Compound & Space group & System & Theory & Remark & Calculated band gap [eV] & observed \\
\hline
ZnSb2O6 (zinc antimonate) & No. 136 & r2SCAN-optimized structure & HSE06 & - & 2.76 & band gap 3.31 eV (single crystal, 295 K, UV-vis absorption edge) \\
rock-salt rubidium bromide & No. 225 & based on the r²SCAN-rVV10 crystal structure & DD-RSH-CAM with spin-orbit coupling & - & 7.63 & optical gap 6.6 eV (lowest absorption peak) \\
B1 caesium fluoride & - & - & optB86b-vdW & - & 5.47 & band gap 10.0 eV \\
In2Te3 & Imm2 & - & B3LYP & - & 1.13 & In2Te3 (sphalerite, F-43m): band gap 1.04 eV \\
kesterite-type CZGeSe & - & - & B3LYP & - & 1.17 & band gap 1.38 eV (powder, diffuse reflectance) \\
diamond cubic elemental silicon & - & - & PBE0 & - & 1.78 & band gap 1.1 eV (bulk) \\
LuFe2O4 & R-3m & - & PBE+U & - & 1.40 & optical gap 0.5 eV (roughly, the onset of charge transfer from Fe²⁺ to Fe³⁺, at an unstated temperature, from optical transmittance, on a single crystal) \\
K2EuSiSe5 & No. 14 & - & r2SCAN0 & - & 3.29 & band gap 2.0 eV (monoclinic) \\
BeBr2 & Ibam & - & HSE06 & - & 6.42 & - \\
Ag3VO4 & C2/c & - & HSE06+D3 & - & 2.11 & - \\
rock-salt RbI & Fm-3m & on the r2SCAN+rVV10 structure & HSE06, changed by as much as spin-orbit coupling changes the semilocal one & - & 4.62 & band gap 6.1 eV (rocksalt) \\
zircon-type scandium(III) phosphate & No. 141 & - & optB88-vdW & - & 4.61 & optical gap 7.5 eV (powder, exciton peak in VUV luminescence excitation spectrum) \\
MnI2 & P-3m1 & on the r2SCAN+U+rVV10 structure & G₀W₀@r2SCAN+U & - & 4.32 & MnI2 (P-3m1): band gap 4.4 eV (film, 1 layer, scanning tunnelling microscopy and spectroscopy) \\
Rb3Ti3O(PO4)3(P2O7) & No. 29 & - & PBE0 & - & 5.17 & band gap 3.54 eV (orthorhombic, UV-Vis diffuse reflectance) \\
InI & Cmcm & - & PBE0 & - & 2.43 & - \\
KPb2Cl5 (potassium lead chloride) & No. 14 & - & r2SCAN, corrected for spin-orbit coupling & it relaxed far from the starting structure & 3.43 & band gap 4.79 eV (monoclinic) \\